DFT results

crystal & symmetry & system & method & remark & result & experimental value \\
\hline
AlB2-type ZrB2 & P6/mmm & - & DFT (PBE) & without LO-TO splitting & top optical phonon 763 cm-1 & - \\
MgCo6Si6 & P6/mmm & - & DFT (r2SCAN) & - & density of states within about 0.4 eV of the Fermi level 0.420 states/eV per atom & - \\
Zr2Mo5CrN8 & P2/m & +2.4% biaxial strain in the (001) plane & DFT (PBEsol) & - & volume 10.4 Å³/atom & - \\
ordered Ga0.25Al0.75N & P3m1 & +3% biaxial strain in the (0001) plane, other dimensions held & PBE0@PBE & - & theoretical band gap 4.84 eV & Ga0.25Al0.75N (alloy, P63mc): band gap = 5.2 eV (film, doped, 295 K, photoluminescence) \\
Sr2SbNbO6 & I4/m & - & revTPSS & - & volume 14.5 Å³/atom & - \\
Sr2HfNbO6 & P4/mmm & - & SevenNet-0 (machine-learned potential) & without LO-TO splitting & top optical phonon 679 cm-1 & - \\
ordered Ga0.75Al0.25N & P3m1 & -2.25% uniaxial strain along [0001], other dimensions held & HSE06@PBE & - & theoretical smallest direct gap 3.626 eV & Ga0.75Al0.25N (alloy, P63mc): band gap = 3.95 eV (film, 106 nm, 300 K, spectroscopic ellipsometry) \\
Cd6S3Se2Te & Cm & +1% uniaxial strain along [100] & DFT (LDA) & - & volume 26.6 Å³/atom & - \\
ordered Sn0.25Si0.75C & P3m1 & -1.5% biaxial strain in the (0001) plane & PET-OMAD-S (machine-learned potential) & - & energy relative to the unstrained cell 7.995 meV/atom; mean in-plane stress, positive in tension -7.541 GPa & - \\
TiVSi4 & Amm2 & -2.4% biaxial strain in the (010) plane & DFT (PBEsol) & - & volume 12.9 Å³/atom & - \\
h-BN & P63/mmc & - & WC & - & theoretical band gap 3.44 eV & band gap = 5.9 eV (hexagonal, direct) \\
ordered Mg0.25Zn0.75O & Pmm2 & - & DFT (r2SCAN) & - & theoretical band gap 1.70 eV & Mg0.25Zn0.75O (alloy, P63mc): band gap = 3.83 eV (film, optical absorption) \\
α-NaOH & Cmcm & - & DFT (PBE) & - & volume 11.2 Å³/atom & NaOH (P21/m): volume = 10.98 Å³/atom (diffraction) \\
MgS2 & R-3m & started as C2/m & DFT (PBE) & doubtful & mean electronic relative permittivity 6.031; long-wavelength refractive index (mean over directions) 2.456 & - \\
GdRhAl & Pnma & - & PBE+U & - & lattice constant a 6.953 Å; lattice constant b 4.245 Å; lattice constant c 8.022 Å & - \\
TiPdSi2 & P4/mmm & - & WC & - & theoretical band gap 0.00 eV & - \\